Simulation summary

Task: estimate the GGA-PBEsol result for Ta3WTiC5 (space group Imm2, #44).
Answer: D_calc 13.05 g/cm3, average nearest-neighbor distance 2.190 Å, length of lattice vector a 3.103 Å, b-axis lattice constant 4.397 Å, lattice constant c 15.57 Å and average nearest-neighbor distance at the 6-coordinate Ti site 2.188 Å

Task: estimate the GGA-PBEsol result for ZnNiO2 (space group R-3m, #166).
Answer: D_calc 6.957 g/cm3, average nearest-neighbor distance 2.095 Å, length of lattice vector a 2.984 Å, lattice constant c 14.49 Å and average nearest-neighbor distance at the 6-coordinate Zn site 2.122 Å

Task: estimate the GGA-PBEsol result for MnFeNi6 (space group Fm-3m, #225) ((001) biaxial strain, ε = -2.25%).
Answer: D_calc 9.152 g/cm3, average nearest-neighbor distance 2.420 Å, shortest center-to-vertex distance in the Mn coordination polyhedron 2.420 Å, largest Mn–ligand distance in the first coordination shell 2.479 Å and out-of-plane strain normal to (001) 2.471 %

Task: estimate the rev-vdW-DF2 result for CrPS4 (space group C2/m, #12) (collinear AFM, moments changing sign from one (110) plane to the next).
Answer: D_calc 2.957 g/cm3 and average nearest-neighbor distance 2.116 Å
Experiment gives CrPS4 (C2) a density of 2.88 g/cm³ (directly measured density).

Q: What does GGA-PBEsol give for SrC2N2Te2 (space group C2/c)?
A: The D_calc is 4.069 g/cm3, the average nearest-neighbor distance is 1.633 Å, the length of lattice vector a is 11.22 Å, the b-axis lattice constant is 6.888 Å, the lattice constant c is 8.341 Å and the ∠(a, c) of the conventional cell is 90.65 degrees.

Task: estimate the r2SCAN+D3(BJ) result for Ta4Se5S3 (space group Cm).
Answer: D_calc 7.891 g/cm3, average nearest-neighbor distance 2.513 Å, length of lattice vector a 11.79 Å, b-axis lattice constant 6.818 Å, lattice constant c 7.521 Å and ∠(a, c) of the conventional cell 122.3 degrees

Task: estimate the GGA-PBE result for Y3Sc4N7 (space group R-3m, #166) (R-3m configuration, 14% heteroatomic pairs).
Answer: D_calc 5.011 g/cm3, average nearest-neighbor distance 2.338 Å, length of lattice vector a 3.317 Å and lattice constant c 56.82 Å

Task: estimate the GGA-PBEsol result for Al5InN4As2 (space group Cm).
Answer: D_calc 4.312 g/cm3, average nearest-neighbor distance 2.026 Å, length of lattice vector a 12.77 Å, b-axis lattice constant 3.452 Å, lattice constant c 8.207 Å and ∠(a, c) of the conventional cell 104.0 degrees

Q: What does rev-vdW-DF2 give for Na2SnHfO4 (space group Cm, #8)?
A: The D_calc is 5.417 g/cm3, the average nearest-neighbor distance is 2.124 Å, the length of lattice vector a is 5.884 Å, the b-axis lattice constant is 5.594 Å, the lattice constant c is 7.585 Å and the ∠(a, c) of the conventional cell is 90.15 degrees.

Task: estimate the GGA-PBEsol result for rock-salt NaF (space group Fm-3m).
Answer: D_calc 2.813 g/cm3, average nearest-neighbor distance 2.314 Å, length of lattice vector a 4.628 Å and average nearest-neighbor distance at the 6-coordinate Na site 2.314 Å
Experimentally, NaF (Fm-3m) has a density of 2.79 g/cm³ (villiaumite, cubic) and a = 4.62 Å (298 K, x-ray diffraction).

Task: estimate the r²SCAN result for rutile GeO2 (space group P42/mnm).
Answer: D_calc 6.197 g/cm3, average nearest-neighbor distance 1.881 Å, length of lattice vector a 4.414 Å, lattice constant c 2.878 Å and average nearest-neighbor distance at the 6-coordinate Ge site 1.891 Å
In experiments on GeO2 (P42/mnm), the density is 6.28 g/cm³ (tetragonal, single crystal) and a = 4.396 Å (298 K, X-ray powder diffraction).

Task: estimate the GGA-PBE result for Li3Al2 (space group R-3m, #166).
Answer: D_calc 1.529 g/cm3, average nearest-neighbor distance 2.735 Å, length of lattice vector a 4.459 Å, lattice constant c 14.15 Å and average nearest-neighbor distance at the 14-coordinate Al site 2.940 Å
In experiments on it, a = 4.482, c = 14.18 Å (powder X-ray diffraction).